* monoclinic CoPdNi4 (space group C2/m, monoclinic), +3% uniaxial strain along [100]: DFT (r2SCAN) magnetic moment per atom 0.89 μ_B/atom
* tetragonal CoPt2Pd5 (space group I4/mmm, tetragonal), spins alternating (110) planes: DFT (PBEsol) magnetic moment per atom 0.00 μ_B/atom
* Ca2RhZnO6 (space group C2/m): WC magnetic moment per atom 0.26 μ_B/atom
* MnNiSi (space group P63/mmc), at 6 GPa: HISS magnetic moment per atom 1.34 μ_B/atom [experiment: MnNiSi (Pnma) at ambient pressure: saturation moment per atom 0.8733 μB (saturation magnetization)]
* YFeB (space group P4/nmm): DFT (PBEsol) magnetic moment per atom 0.25 μ_B/atom
* beta-Cr2P2O7: DFT (LDA) magnetic moment per atom 0.73 μ_B/atom
* cubic LaCoZn3 (space group Pm-3m, cubic): AM05 magnetic moment per atom 0.00 μ_B/atom
* tetragonal MgMnSe2 (space group P-4m2, tetragonal), at 6 GPa: DFT (r2SCAN) magnetic moment per atom 1.25 μ_B/atom
* cubic Co7Ge (space group Fm-3m, cubic): DFT (PBEsol) magnetic moment per atom 1.23 μ_B/atom
* tetragonal NpSn3 (space group P4/mmm, tetragonal), +1% biaxial strain in the (100) plane: MGGAC magnetic moment per atom 0.00 μ_B/atom
* trigonal Ni7Cu2 (space group P-31m, trigonal), at 4 GPa: DFT (r2SCAN) magnetic moment per atom 0.49 μ_B/atom
* rhombohedral LiFeHfSnO6 (space group R3, rhombohedral), on the lattice of LiFeHfTiO6: TASK magnetic moment per atom 0.50 μ_B/atom